DFT results

Experiment gives TiPdGe (P-62m) a volume of 15.52 Å³/atom (293 K, diffraction). DFT-r2SCAN gives TiPdGe [P-62m] an average volume per atom of 15.5 A^3/atom.
DFT-r2SCAN predicts that HfCoGe [Pnma] has a length of lattice vector a of 6.445 Å, a b-axis length of 3.888 Å, a cell parameter along the c axis of 7.125 Å, a density of 11.53 g/cc, an average nearest-neighbor distance ⟨d$_{NN}$⟩ of 2.488 Å and a shortest center-to-vertex distance in the Co coordination polyhedron of 2.374 Å.
rev-vdW-DF2 gives TiRuAl [Amm2] (-3% uniaxial strain parallel to [001]) an electronic density of states near the Fermi level (within about 0.4 eV) of 1.042 states/eV per atom, an energy relative to the unstrained structure of 8.671 meV/atom and a uniaxial normal stress (compression negative) of -5.887 GPa.
DFT-r2SCAN predicts that Al8N2P4SbAs [Amm2] (-1.5% uniaxial strain along [001]) has a computed electronic band gap of 0.00 eV.
DFT-PBEsol predicts that MoAlO2 [R-3m] has a formation energy from the elements of -1.66 eV per atom.
DFT-HSE06 predicts that Ta$_{5}$W$_{4}$Ni [P4/mmm] has an electronic density of states near the Fermi level (within about 0.2 eV) of 0.623 states/eV per atom.
LAK gives TiMoMn$_{4}$ [F-43m] ((001) in-plane biaxial strain of +1.6%) (remark: doubtful: the average over energy may be far from the value at the Fermi level itself, and can even change the other way) an electronic density of states near the Fermi level (within about 0.2 eV) of 1.362 states/eV per atom.
MN15-L predicts that Sr2Pt3AuSn4 [P-4m2] (remark: doubtful) has an electronic density of states near the Fermi level (within about 0.2 eV) of 0.403 states/eV per atom.
DFT-r2SCAN gives PbZrTi2O7 [P21/m] (on the lattice of PbHf2ZrO7) a computed minimum vertical band gap of 2.882 eV.
TM gives V4W [R-3m] (at 4.5 GPa) a computed electronic band gap of 0.00 eV.
vdW-DF-C09 gives Ta$_{6}$V$_{2}$Pd [Immm] (+1% uniaxial strain parallel to [010]) an electronic density of states near the Fermi level (within about 0.2 eV) of 0.907 states/eV per atom.
DFT-PBEsol gives Hf$_{2}$RuPdP$_{2}$ [Pmm2] an average volume per atom of 17.3 A^3/atom.
r2SCAN+rVV10 predicts that InSnO$_{3}$ [P-31m] ((0001) in-plane biaxial strain of -2.4%) has an average volume per atom of 16.6 A^3/atom.
DFT-HSE06 predicts that aluminum titanate [Pnnm] ((010) in-plane biaxial strain of +1%) has an average volume per atom of 11.8 A^3/atom.
GAM predicts that Cd$_{2}$HgO$_{3}$ [Imm2] has a formation energy from the elements of -0.65 eV per atom.
GAM gives FeIr$_{4}$In$_{3}$ [P4/mmm] ((001) in-plane biaxial strain of -2.4%) (remark: doubtful: it relaxed to a cell whose proportions differ from the given one's by over 8%) an electronic density of states near the Fermi level (within about 0.2 eV) of 0.429 states/eV per atom, a spin polarization near the Fermi level of -31.96 %, a maximum local spin moment of 3.426 Bohr magnetons, an energy relative to the unstrained structure of 3.594 meV/atom and an avg. in-plane stress (+ = tension) of -1.623 GPa.
SevenNet-0 (machine-learned potential) gives ErCuO$_{3}$ [R-3c] (remark: not the ground state) an average volume per atom of 10.8 A^3/atom.
HSE06+D3(BJ) predicts that C10H12N2 [P21/c] (at 1 GPa) has a computed minimum vertical band gap of 4.931 eV and a harmonic mean of the directional hole effective masses of 1.671 mₑ.
As measured, Mg2GeO4 (spinel, Fd-3m) has an optical gap of 5.1 eV (film, spectroscopic ellipsometry). DFT-HSE06 predicts that magnesium orthogermanate [Fd-3m] (at a pressure of 5 GPa) has a computed minimum vertical band gap of 5.502 eV and a harmonic mean of the directional hole effective masses of 0.928 mₑ.
optB88-vdW gives ZrSnSe$_{2}$Te$_{2}$ [P-3m1] an electronic density of states near the Fermi level (within about 0.2 eV) of 0.306 states/eV per atom.
PET-OMat-S (machine-learned potential) gives HfMn2Cu [P4/mmm] (remark: without LO-TO splitting) a highest Γ-point phonon frequency of 201 cm⁻¹.
DFT-PBEsol gives PbGeS2O8 [R-3m] an average volume per atom of 12.3 A^3/atom.
DFT-r2SCAN gives CoPd2Ge4 [C2/m] an electronic density of states near the Fermi level (within about 0.2 eV) of 0.369 states/eV per atom.
DFT-PBEsol predicts that Co$_{2}$AlSi$_{2}$ [P-3m1] (under +2.25% shear between [1-100] and [11-20]) has an electronic density of states near the Fermi level (within about 0.2 eV) of 0.294 states/eV per atom, an energy relative to the unstrained structure of 2.215 meV/atom and a shear stress σ$_{s}$ of 2.613 GPa.